Calculated properties

Within PBEsol, murashkoite (iron(III) phosphide) (+2% biaxial strain in the (001) plane) (remark: not the ground state) is found to have a DOS within ~0.2 eV of E_F of 0.511 states/eV per atom, a near-E_F spin polarization of -50.37 %, a maximum spin magnetic moment on a single atom of 0.421 μB, a ΔE vs. the undeformed cell of 11.17 meV atom⁻¹ and a mean in-plane stress (negative in compression) of 7.785 GPa. In the lab, unstrained FeP (Pnma) shows an ordered moment of 0.37 μB (for Fe, 4.2 K, Fe II site).
Ru2FeSn (Fm-3m) was studied in r2SCAN, where its DOS within ~0.2 eV of E_F equals 0.507 states/eV per atom, its Fermi velocity averaged over the Fermi surface equals 4.351 10⁵ m/s, its near-E_F spin polarization equals 22.78 % and its maximum spin magnetic moment on a single atom equals 3.269 μB. Measurements on Ru2FeSn (Fm-3m) find an ordered moment of 3.16 μB (for Fe, at 15 K, by neutron diffraction, on a powder).
W3Mn3Pt2 (P-6m2) (-3% biaxial strain in the (11-20) plane) was studied in LAK, where its DOS within ~0.2 eV of E_F equals 0.727 states/eV per atom.
Within LDA, PtNiGe3 (P3m1) is found to have a DOS within ~0.2 eV of E_F of 0.482 states/eV per atom.
MgZr2P3Cl (P4/mmm) was studied in RPBE, where its DOS within ~0.2 eV of E_F equals 0.296 states/eV per atom.
Ag2Nb2O3Se3 (R3) was studied in optB86b-vdW, where its DOS within ~0.2 eV of E_F equals 0.529 states/eV per atom.
Within PBEsol, Y2Re4SiGeC2 (Amm2) is found to have a DOS within ~0.2 eV of E_F of 0.472 states/eV per atom.
Within MS2, B2 cobalt monoaluminide (Pm-3m) (at 3 GPa) is found to have a DOS within ~0.2 eV of E_F of 0.308 states/eV per atom and a Fermi velocity averaged over the Fermi surface of 2.772 10⁵ m/s.
HoOs2Pb2 (I4/mmm) (on the lattice of HoOs2Sn2) was studied in r²SCAN+rVV10, where its DOS within ~0.2 eV of E_F equals 1.585 states/eV per atom, its near-E_F spin polarization equals -58.46 % and its maximum spin magnetic moment on a single atom equals 3.557 μB.
Within PBEsol, Ta3Nb3CN2 (P3m1) (-2.25% biaxial strain in the (0001) plane, other dimensions held) is found to have a DOS within ~0.2 eV of E_F of 0.378 states/eV per atom, a ΔE vs. the undeformed cell of 27.80 meV atom⁻¹ and a mean in-plane stress (negative in compression) of -15.18 GPa.
Within MS2, L10 AuNi is found to have a DOS within ~0.2 eV of E_F of 0.796 states/eV per atom, a near-E_F spin polarization of -60.64 % and a maximum spin magnetic moment on a single atom of 0.816 μB.
Within PBE, rock-salt lanthanum monotelluride (Fm-3m) is found to have a DOS within ~0.2 eV of E_F of 0.737 states/eV per atom.